Calculated properties

* CaGe2Te3 (Immm): LDA formation energy -0.58 eV/atom
* Hf4AsSnN2 (P-6m2): PBEsol lowest optical phonon at the zone centre (negative if imaginary) 68.69 cm⁻¹, resistivity from phonons at 300 K (in the basal plane) 13.07 μΩ cm, resistivity from phonons at 300 K (along c) 43.64 μΩ cm, electron-phonon coupling constant λ 0.319, electrons' mean free path at 300 K 10.07 nm
* Mo3Rh5 (Amm2): PBEsol (remark: doubtful: the average over energy may be far from the value at the Fermi level itself, and can even change the other way) density of states within about 0.2 eV of the Fermi level 0.829 states/eV per atom
* HfPt2Ga (P63/mmc): r2SCAN+SOC formation energy -1.06 eV/atom
* dehydroxylated pyrophyllite (Al2Si4O11) (P-1): r2SCAN+D3(BJ) volume 12.8 Å³/atom [experiment: volume 13.06 Å³/atom (diffraction)]
* Pd2ZrHf (Pmmm): r2SCAN density of states within about 0.2 eV of the Fermi level 0.778 states/eV per atom, mean Fermi velocity 4.430 10⁵ m/s, resistivity times mean free path, ρλ (mean over directions) 9.447 10⁻¹⁶ Ω m²
* Ga2BaO4 (P6_322), in the BaAl2O4 lattice: mBJ computed band gap 5.44 eV
* GaScN2 (R-3m), +1.6% strain applied along the [11-20] axis: r2SCAN lattice constant c 14.85 Å, density 5.633 g/cm³, mean distance to the nearest neighbour 2.135 Å, shortest distance from Ga to its first shell of neighbours 2.112 Å, longest distance from Ga to its first shell of neighbours 2.187 Å, mean transverse strain -0.418 %
* Ru3Mo5 (P4/mmm), in the Ta5Ru3 lattice: HSEsol density of states within about 0.2 eV of the Fermi level 0.865 states/eV per atom
* BaSrCa2Zn2Te6 (Amm2): PBEsol hole mass (harmonic mean over directions) 0.317 m_e, highest zone-centre vibration of the computed cell 203.9 cm⁻¹, energy of mixing from BaCaZnTe3 and SrCaZnTe3 in the Cmcm structure 1.795 meV/atom
* Hf2WS3Te3 (P3m1): rVV10 formation energy -0.82 eV/atom
* KRhSe2 (R3m), +1.5% biaxial strain in the (0001) plane: PBEsol+SOC computed band gap 0.62 eV
* Ga2InZnSr (C2): OFR2 volume 21.6 Å³/atom
* PtPd6Ag (Fm-3m): EAM (force field) bulk modulus 186 GPa
* Cs2Fe4Se3S (Amm2): GAM formation energy 0.00 eV/atom
* AlGaAsSb (Pmm2), biaxially strained by -0.5% in the (001) plane: r2SCAN longest distance from Ga to its first shell of neighbours 2.616 Å, strain normal to the (001) plane 0.435 %
* AsSeBr (P3m1), in the AsSeCl lattice: rev-vdW-DF2 mean distance to the nearest neighbour 2.676 Å, mean distance from the Br site to its 3 nearest neighbours 2.833 Å
* Al2BAs3 (I-4m2), -1.5% biaxial strain in the (001) plane: DSH computed band gap 1.53 eV
* Zn2Ba2Sb2O (P6_3/mmc): HSE06 computed band gap 1.09 eV
* CrB-type VB, uniaxial ε_[010] = -2.4%, ε⊥ = 0: r2SCAN (remark: without LO-TO splitting) highest zone-center phonon 799 cm-1
* SrBaS2O6 (R-3): r2SCAN volume 17.0 Å³/atom
* BaNiBr6 (R-3m): PBEsol computed band gap 0.00 eV
* PtBi2 (Fm-3m): PET-OMAD-S (machine-learned potential) longitudinal speed of sound in a polycrystal 2.902 km/s, transverse speed of sound in a polycrystal 1.181 km/s, elastic Debye temperature 134.3 K [experiment: PtBi2 (cubic beta phase, Pa-3): Debye temperature 199 K (single crystal, calorimetric, relaxation calorimetry)]
* Li2LaAgI6 (P-3m1): PBEsol mean electronic relative permittivity 3.123, long-wavelength refractive index (mean over directions) 1.767, birefringence (extraordinary less ordinary index) 0.090
* hexagonal diamond Si (P6_3/mmc), uniaxial ε_[0001] = +1%, ε⊥ = 0: r2SCAN (remark: without LO-TO splitting) highest zone-center phonon 510 cm-1 [experiment: unstrained Si (4-layer polytype, P63/mmc): highest zone-centre phonon 516 cm⁻¹ (powder, Raman at room temperature)]
* monoclinic GaTe (C2/m), +4.5% uniaxial strain along [010]: r2SCAN+D3(BJ) longest distance from Te to its first shell of neighbours 2.713 Å, mean transverse strain -1.409 %
* SrBiBS4 (C2/m): LDA hole mass (harmonic mean over directions) 0.546 m_e
* CaScZnGa (F-43m): PBEsol elastic constant C44 53.30 GPa, Drude plasma energy (mean over directions) 3.827 eV, resistivity times mean free path, ρλ (mean over directions) 17.56 10⁻¹⁶ Ω m², Poisson's ratio (Hill average) 0.237, longitudinal speed of sound in a polycrystal 4.961 km/s, transverse speed of sound in a polycrystal 2.912 km/s
* Al6PAs5 (C222), biaxially strained by -1.5% in the (001) plane: GFN1-xTB (tight binding) energy relative to the unstrained cell 2.620 meV/atom, mean in-plane stress, positive in tension -1.323 GPa
* MnCr2Ta (F-43m): HSE06 volume 12.6 Å³/atom
* MgCd2SeTe2 (Imm2): revTPSS hole mass (harmonic mean over directions) 0.277 m_e
* TiSnTe (P4/nmm), on the lattice of ZrSnTe: PBEsol computed band gap 0.00 eV